Compound & Symmetry & Case & Theory & Remark & Result & experimental value \\
\hline
AgInGa$_4$S$_4$Se$_4$ & P-42m & shear strain of +0.75% between the [110] and [001] directions & r²SCAN & - & E$_{strain}$ 0.078 meV atom⁻¹; stress in shear 0.139 GPa & - \\
Si$_2$CGe & Pmn2$_1$ & - & BEEF-vdW & - & mean atomic volume 15.1 Å^3/atom & - \\
Co$_6$N & P-31m & - & MACE-MPA-0 (machine-learned potential) & - & lowest zone-center optical phonon frequency (negative if imaginary) 134.5 cm⁻¹ & - \\
zinc-blende SiGe & - & ε_[001] = +1.2%, uniaxial & PET-OMAD-S (machine-learned potential) & without LO-TO splitting & highest-frequency Γ mode without LO–TO splitting 402 cm⁻¹ & Si0.5Ge0.5 (diamond-type random alloy, Fd-3m): highest zone-centre phonon 490 cm⁻¹ (film, 300 K, Raman scattering) \\
Al$_3$As$_2$Bi & Imm2 & - & GGA-PBEsol & - & mean atomic volume 25.5 Å^3/atom & - \\
Li2TaNbO6 & Amm2 & - & HSE & - & calculated min. direct gap 5.079 eV & - \\
TaMoN2 & P-6 & - & PET-OMat-S (machine-learned potential) & - & formation enthalpy -0.81 eV per atom & - \\
Rb$_2$NaAsF$_6$ & Fm-3m & - & evGW0@r2SCAN & - & calculated min. direct gap 7.926 eV & - \\
AlIn$_3$P$_3$Sb & Pm & ε_[100] = -2.4%, uniaxial & GGA-PBEsol & - & E$_{strain}$ 2.500 meV atom⁻¹; σ$_{uniaxial}$ (tensile > 0) -1.243 GPa & - \\
KAgCdSeS & P-1 & - & PET-MAD-S 1.6+D3(BJ) (machine-learned potential) & - & mean atomic volume 26.7 Å^3/atom & - \\
BeZn$_3$S$_4$ & P-43m & - & r²SCAN & - & density ρ 3.805 g cm⁻³; average nearest-neighbour interatomic distance 2.213 Å; unit-cell parameter a 5.259 Å; average distance from Zn to its 4 nearest neighbors 2.324 Å & - \\
Ba$_3$Zn$_3$SbAs$_2$H$_3$ & R3 & - & GGA-PBEsol & - & calculated energy band gap 0.98 eV & - \\
Ti$_4$Ni$_3$Cu & Pmmm & - & r²SCAN & - & formation enthalpy -0.26 eV per atom & - \\
YCuInAl$_4$ & P4/mmm & - & r2SCAN+SOC & - & D(E) averaged from about 0.2 eV below to about 0.2 eV above E$_F$ 0.338 states/eV per atom & - \\
TiMoSi$_4$ & P4/mmm & - & DFT-LDA & - & D(E) averaged from about 0.2 eV below to about 0.2 eV above E$_F$ 0.331 states/eV per atom & - \\
ScRhCuSi$_2$ & I-4m2 & - & GGA-PBEsol & - & C33 250.6 GPa; C44 65.84 GPa; direction-averaged Drude plasma frequency 4.696 eV; ħω_p,ab 3.986 eV; c-axis Drude plasma frequency 5.864 eV; mean ρ$_0$ × λ over crystal directions 10.59 10⁻¹⁶ Ω m² & - \\